Calculations on tetragonal Mo1 Nb2 Ta8 V1 (space group I4/mmm) with SevenNet-0 (machine-learned potential) yield a Voigt–Reuss–Hill shear modulus of 22.61 GPa, a VRH Young's modulus of 65.45 GPa, a c11 of 243.1 GPa, a c12 of 198.6 GPa, a c13 of 186.9 GPa and a c33 of 237.1 GPa.
With HSE06, we obtain for monoclinic K4 Ni1 Pd1 S4 (space group C2/m) ((001) plane strained biaxially by -3.6%) a first-shell Pd bond distance (max.) of 2.365 Å and an ε_zz (z normal to the (001) plane) of 2.587 %.
Experiment gives unstrained NaCl (Fm-3m) a volume of 22.43 Å³/atom (diffraction). With PET-OMAD-S (machine-learned potential), we obtain for rock-salt NaCl (space group Fm-3m) ((110) plane strained biaxially by +0.75%) a volume of 22.3 Å³ per atom.
Calculations on trigonal O6 Ru1 Sr1 Te1 (space group P312) ((0001) plane strained biaxially by -1.5%) with mTASK yield a largest on-site spin moment of 1.605 Bohr magnetons.
Calculations on monoclinic In2 Ni2 Sr1 (space group C2/m) with PBEsol+SOC yield an electronic DOS in a window of about ±0.2 eV centered on the Fermi energy of 0.652 states/eV per atom.
With PET-OMat-S (machine-learned potential), we obtain for Y2Mn2Ga2C (space group C2/m) a formation enthalpy of -0.47 eV atom⁻¹.
Calculations on hexagonal Au1 Co1 S2 (space group P63/mmc) with B3PW91 yield a calculated direct gap E_g,dir of 2.593 eV.
Calculations on HfPtS3Te (space group P3m1) with LAK yield a m_e* of 0.67 m0.
With BEEF-vdW, we obtain for Hf4N3 (space group C2/m) a calculated band gap of 0.00 eV.
With HSE06+D3(BJ), we obtain for monoclinic C6H8As2 (space group P21/c) (under 4 GPa pressure) a calculated band gap of 1.51 eV.
With MACE-MPA-0 (machine-learned potential), we obtain for Ba5As2OTe (space group P4/mmm) a Voigt–Reuss–Hill shear modulus of 19.09 GPa, a VRH Young's modulus of 48.50 GPa, a c11 of 73.92 GPa, a c12 of 16.62 GPa, a c13 of 17.53 GPa and a c33 of 66.35 GPa.
Calculations on trigonal Ir1 La1 O6 Sb1 (space group P312) with PBEsol+U+SOC yield an electronic DOS in a window of about ±0.2 eV centered on the Fermi energy of 0.503 states/eV per atom, a largest on-site spin moment of 0.118 Bohr magnetons and a highest atom-resolved orbital moment m_L in absolute value of 0.148 Bohr magnetons.
With PBEsol, we obtain for cubic Bi2 C4 O16 Rb6 S1 (space group Fd-3) (remark: without LO-TO splitting) a highest-frequency Γ mode without LO–TO splitting of 1329 1/cm.
Calculations on rhombohedral Co2 Ga4 Ir1 Ni1 (space group R-3m) with HSE12s yield a calculated band gap of 0.00 eV.
Calculations on orthorhombic In1 N4 Sc2 Y1 (space group Pmmm) with r2SCAN yield a theoretical density of 5.750 g/cc, an average distance from each atom to its closest neighbor of 2.307 Å, a cell parameter a of 3.296 Å, a lattice parameter b of 4.701 Å, a lattice parameter c of 6.518 Å and a ⟨d⟩ from the In site to its 6 NNs of 2.316 Å.
With PBEsol+DMFT, we obtain for tetragonal Fe1 Ni2 Ta1 (space group P4/mmm) a largest screened d-shell local moment in the paramagnetic phase of 0.627 Bohr magnetons, a max. d-shell μ_inst of 1.812 Bohr magnetons and a quasiparticle mass enhancement of 1.657.
Calculations on a sheet of W2S3Te with r²SCAN+rVV10 (remark: doubtful) yield a harmonic average of the effective mass of holes over crystal directions of 3.007 m0.
Calculations on tetragonal Bi2 Hg1 Sn1 (space group P42/mmc) with PBEsol yield a volume of 27.5 Å³ per atom.
With TM, we obtain for Sc2AsSb (space group P4/mmm) an electronic DOS in a window of about ±0.2 eV centered on the Fermi energy of 0.138 states/eV per atom and a ΔE relative to P63/mmc of 61.19 meV per atom.
Calculations on rhombohedral Zn7 Zr6 (space group R-3m) with HSE06 yield a volume of 18.0 Å³ per atom.
Calculations on orthorhombic Ge2 Hf2 Ni4 Si2 Zr1 (space group Immm) with r²SCAN+rVV10 yield an electronic DOS in a window of about ±0.4 eV centered on the Fermi energy of 0.343 states/eV per atom.
With PBEsol, we obtain for orthorhombic As5 B2 In3 (space group Imm2) a calculated band gap of 0.00 eV.
Calculations on trigonal Pt2 S6 V1 (space group P-3m1) with HSE12s yield a calculated band gap of 0.00 eV.
Calculations on rhombohedral H4 I4 Se1 Te3 Ti4 (space group R3m) with r²SCAN+rVV10 yield a theoretical density of 5.938 g/cc, an average distance from each atom to its closest neighbor of 2.424 Å, a cell parameter a of 7.164 Å, a lattice parameter c of 21.99 Å and a ⟨d⟩ from the Ti site to its 3 NNs of 2.069 Å.
Calculations on HfTiSe4 (space group C2/m) with r²SCAN+rVV10 yield a cell parameter a of 13.81 Å, a lattice parameter b of 3.659 Å, a lattice parameter c of 6.333 Å, a theoretical density of 6.329 g/cc, an average distance from each atom to its closest neighbor of 2.589 Å and a β (conventional cell) of 117.2 deg.
With PBEsol, we obtain for Ba4YBiO8 (space group Cmmm) (remark: doubtful) a harmonic average of the effective mass of holes over crystal directions of 3.001 m0.
Calculations on tetragonal Ag1 Al1 In2 La1 (space group I-4m2) with PET-OMat-S (machine-learned potential) yield a lowest zone-center optical phonon frequency (negative if imaginary) of -29.12 1/cm.
With HSE06, we obtain for Ti3RhCo4Ir4 (space group P2/m) (remark: doubtful: it includes the strain energy of another functional's geometry) a formation enthalpy of -0.64 eV atom⁻¹.
With vdW-DF2, we obtain for Hg2Pb3S3Se2 (space group Imm2) an electronic DOS in a window of about ±0.2 eV centered on the Fermi energy of 0.103 states/eV per atom.
With HSE06+D3(BJ), we obtain for monoclinic C2H6Cd (space group P21/c) a calculated direct gap E_g,dir of 5.027 eV.
Calculations on trigonal Nb1 S5 Se1 W2 (space group P3m1) with rev-vdW-DF2 yield an electronic DOS in a window of about ±0.2 eV centered on the Fermi energy of 0.469 states/eV per atom.
Calculations on orthorhombic C1 Se2 (space group Pnma) with HSE06+BSE yield a binding energy E_bind of the lowest momentum-direct exciton of 1.551 eV.